{"compound": "Ag₂HgGeS₂Te₂", "space_group": "Aem2", "method": "r2SCAN", "relative energy vs. Fmm2 ordering [meV per atom]": -4.126}
{"compound": "Si4CSn3", "space_group": "Pmm2", "system": "+1% biaxial strain in the (001) plane", "method": "PBEsol", "average DOS within approximately ±0.2 eV of the Fermi level [states/eV per atom]": 0.210, "E_strain [meV per atom]": 1.290, "average in-plane stress (tensile positive) [GPa]": 1.021}
{"compound": "Ni₇Mg", "space_group": "Fm3̄m", "system": "-0.5% biaxial strain in the (001) plane", "method": "PBEsol", "average DOS within approximately ±0.2 eV of the Fermi level [states/eV per atom]": 1.260, "spin polarisation of the electronic states near the Fermi level [%]": -63.04, "highest spin magnetic moment among all atomic sites [μ_B]": 0.440, "magnetocrystalline anisotropy energy (MAE, easy axis positive) [meV per atom]": -0.002, "E_MCA/V (easy axis positive) [MJ/m³]": -0.033, "element-resolved orbital moment for the most magnetic element [μ_B]": 0.032}
{"compound": "Zr₃AlN", "space_group": "Cmcm", "method": "HSE06", "calculated energy band gap [eV]": 0.0}
{"compound": "PbGeSeO6", "space_group": "P312", "system": "+1.5% uniaxial strain along [0001]", "method": "r2SCAN", "calculated lowest direct band-gap energy E_dir [eV]": 2.726}
{"compound": "InAl₂B₂Sb₄P", "space_group": "Imm2", "system": "on the lattice of InAl2B2Sb4As", "method": "PBEsol", "remark": "doubtful", "electron effective mass [m_0]": 0.19}
{"compound": "Ti2FeIr2PdZnGa", "space_group": "I212121", "system": "+2.4% uniaxial strain along [100]", "method": "PBEsol", "a-axis length [angstrom]": 5.866, "unit-cell parameter b [angstrom]": 5.959, "lattice constant c [angstrom]": 12.49, "ρ [g/cc]": 11.83, "nearest-neighbor distance averaged over all atoms [angstrom]": 2.581, "shortest Zn–neighbor distance in the first coordination shell [angstrom]": 2.592}
{"compound": "RbKSc₂Sb₂O", "space_group": "I4mm", "method": "BEEF-vdW", "volume per atom [A^3/atom]": 28}
{"compound": "r-BN", "method": "rVV10", "volume per atom [A^3/atom]": 9, "lab value": "BN (F-43m): volume = 5.91 Å³/atom (diffraction)"}
{"compound": "Mn₅Al₃", "space_group": "I4/mcm", "method": "r2SCAN", "average DOS within approximately ±0.4 eV of the Fermi level [states/eV per atom]": 0.502, "spin polarisation of the electronic states near the Fermi level [%]": -46.24, "highest spin magnetic moment among all atomic sites [μ_B]": 3.671}
{"compound": "Pb₄Zn₄S₇Se", "space_group": "P3m1", "method": "rev-vdW-DF2", "volume per atom [A^3/atom]": 27}
{"compound": "Mg₂CdZn₂S₅", "space_group": "I4̄m2", "method": "r2SCAN", "ΔEf [eV/atom]": -1.2}